MgTiO3 [Pm-3m] by HSE06 hybrid DFT -> computed band gap 3.10 eV [measured: MgTiO3 (geikielite, R-3): band gap 3.7 eV]
24R-SiC [R3m] by SCAN -> computed band gap 2.08 eV [measured: band gap 2.73 eV (24R, 8 K, exciton energy gap)]
LuFe2O4 [R-3m], spins ferromagnetic by r2SCAN meta-GGA -> computed band gap 0.00 eV [measured: LuFe2O4 (R-3m): band gap 0.5 eV (optical spectroscopy)]
InScAlN3 [P21, #4] by DFT (PBE) -> computed band gap 2.39 eV
2H-MoSSe by GLLB-SC -> computed band gap 1.28 eV [measured: MoSSe (Janus 1H monolayer, P3m1): optical gap 1.75 eV (monolayer, 77 K, photoluminescence)]
Ag6AlSn [Pmm2, #25] by r2SCAN+rVV10 -> computed band gap 0.00 eV
TaTi2C2Si [P-6m2] by AM05 -> computed band gap 0.00 eV
Al2PAs [Pmn21], -0.8% biaxial strain in the (001) plane by GW (G0W0@PBE) -> computed band gap 2.43 eV
TiRuO4 [P-421m, #113], +0.5% (100) biaxial strain by DFT (PBEsol) -> computed band gap 0.00 eV
Sc3InAl2N6 [P3m1, #156], under an applied pressure of 8 GPa by SCAN -> computed band gap 0.89 eV
ordered MgS0.5Se0.5 [P-4m2, #115], -2% (001) biaxial strain by HSE06 hybrid DFT -> computed band gap 3.81 eV
anti-Ruddlesden-Popper Ca4P2O by HSE06@PBE -> computed band gap 2.21 eV
Sc3Zn2CdGa3O12 [Cm, #8], -2% [010] uniaxial strain by HSE06 hybrid DFT -> computed band gap 3.88 eV
WReO6, nanosheet, with the lattice vectors of WMoO6 by DFT (PBEsol) -> computed band gap 0.00 eV
Cd6SeS2Te3 [P31m, #157] by DFT (PBE) (remark: doubtful: the gap is so narrow that the bands may be crossed or inverted) -> computed band gap 0.12 eV
PtNi5 [Cmmm], -2% uniaxial strain along [001] by BLYP -> computed band gap 0.00 eV
α-Mg2SiO4, under an applied pressure of 7.5 GPa by HSE06@PBE -> computed band gap 7.09 eV [measured: Mg2SiO4 (forsterite, Pnma) at ambient pressure: band gap 8.8 eV]
LiCaPb2 [F-43m], on the lattice of LiCaIn2 by PW91 -> computed band gap 0.00 eV
Sc4Al3N7 [R-3m, #166] by HSE06 hybrid DFT -> computed band gap 1.58 eV
ordered Sn0.125Si0.375Ge0.5 [I-42m, #121] by optB88-vdW -> computed band gap 0.58 eV
ordered Sn0.5Si0.5O2 [Cmmm, #65] by PBE0@PBE -> computed band gap 4.76 eV
ScInSn2Al2O8 [Pm], at 3 GPa by DFT (PBE) -> computed band gap 1.14 eV
MgTa2O6 [P42/mnm], +1.6% uniaxial strain along [001] by HSE06@PBE -> computed band gap 4.75 eV [measured: MgTa2O6 (P42/mnm): optical gap 4.28 eV (at an unstated temperature, from the absorption edge in transmission, on a single crystal)]
ordered In0.5Ga0.5AlSe3 [Cm, #8] by HSE06@PBE -> computed band gap 2.18 eV